DFT results

monoclinic MgCd2SeSTe (Cm); GGA-PBEsol; lowest optical phonon frequency at Γ (imaginary shown as negative): 43.60 1/cm
beta-Sn (I41/amd), +1.5% uniaxial strain along [100], other dimensions held; SevenNet-l3i5 (machine-learned potential) (remark: without LO-TO splitting); maximum zone-center phonon frequency (no LO-TO splitting): 101 1/cm; vs measured: unstrained Sn (beta-Sn, body-centred tetragonal, I41/amd): highest zone-centre phonon 125.1 cm⁻¹ (300 K, Raman scattering)
rhombohedral In3GaP3Sb (R3m), +3% axial strain along [1-100] at fixed cross-section; PET-OMat-S (machine-learned potential); strain-induced change in total energy: 7.564 meV per atom; σ (uniaxial, tension positive): 2.889 GPa
LaRu2Sb2 (I4/mmm); PBEsol+SOC; DOS within ~0.2 eV of E_F: 0.515 states/eV per atom
ThTlInF6 (P-6); GGA-PBEsol (remark: without LO-TO splitting); maximum zone-center phonon frequency (no LO-TO splitting): 437 1/cm
trigonal InGa5P3As3 (P3m1); r²SCAN; formation energy from the elements: -0.4 eV atom⁻¹
tetragonal CaPdGa2Ge (I4mm); GGA-PBEsol; bulk modulus B_0: 80 GPa
GaAl2N3 (Imm2), at 20 GPa; DD-PBE0; computed E_g: 5.1 eV; vs measured: GaAl2N3 (alloy, P63mc): band gap 4.87 eV (film, optical transmittance and reflectance)
FeC2N2Se2 (C2/m); PBEsol+SOC (remark: not the ground state); DOS within ~0.4 eV of E_F: 0.495 states/eV per atom; maximum local spin moment: 3.371 μB; largest absolute orbital contribution to an atom's magnetic moment: 0.086 μB
tetragonal BeSe (P42/mnm), +2% axial strain along [001] at fixed cross-section; SCAN; strain-induced change in total energy: 3.526 meV per atom; σ (uniaxial, tension positive): 3.161 GPa
HfZrS3Se (Pm); rVV10; computed E_g: 0.7 eV
PdAu2Zn2 (R-3m), at 1.5 GPa; GGA-PBEsol; average volume per atom: 15 Å3/atom